With SevenNet-0 (machine-learned potential), we obtain for ZrO2 (I41/amd, No. 141) (lattice fixed to that of TiO2) (remark: without LO-TO splitting) a highest optical phonon frequency at Γ of 883 cm-1. Measurements on unstrained ZrO2 (monoclinic, P21/c) find a highest zone-centre phonon of 753 cm⁻¹ (powder, Raman spectroscopy).
Calculations on C40 TaSi2 with r2SCAN meta-GGA yield a lattice parameter a of 4.780 angstrom, a lattice parameter c of 6.555 angstrom, a density of 9.109 g/cm³, an average nearest-neighbor distance of 2.566 angstrom and a minimum nearest-neighbour distance for Ta of 2.603 angstrom. Measurements on it find a = 4.773, c = 6.552 Å (CrSi2 type) and a density of 9.1 g/cm³ (ceramic, 298 K).
Calculations on cubic perovskite PbGeO3 (+1% uniaxial strain parallel to [001]) with GGA-PBEsol yield a strain energy of 0.644 meV atom⁻¹ and a uniaxial stress σ (positive in tension) of 1.896 GPa.
With PBE+D3(BJ), we obtain for tetragonal Bi2Pd ((001) in-plane biaxial strain of +2.4%) a V/N of 24.5 A^3/atom. When unstrained Bi2Pd (I4/mmm) is measured, the volume is 24.46 Å³/atom (diffraction).
Calculations on VNbC (P2/m) with DFT-LDA yield a density of 7.203 g/cm³, an average nearest-neighbor distance of 2.046 angstrom, a lattice parameter a of 4.699 angstrom, a length of lattice vector b of 3.016 angstrom, a lattice parameter c of 5.090 angstrom and a conventional unit cell angle β of 94.98 deg.
Calculations on Hf8N5 (P-4m2) (+2.4% uniaxial strain along [001]) with PET-OMat-S (machine-learned potential) yield a strain energy of 6.091 meV atom⁻¹ and a uniaxial stress σ (positive in tension) of 5.573 GPa.
With BLYP, we obtain for SrZrNi2Sb2 (R3m, No. 160) a calculated band gap of 0.00 eV.
Calculations on Sn4C3Ge (P3m1, No. 156) (at 8 GPa) with rev-vdW-DF2 yield a lattice parameter a of 3.609 angstrom, a lattice parameter c of 12.50 angstrom, a density of 6.872 g/cm³, an average nearest-neighbor distance of 2.213 angstrom, a minimum distance from C to its nearest neighbors of 2.161 angstrom and a longest C–X distance (X = first-shell neighbor) of 2.191 angstrom.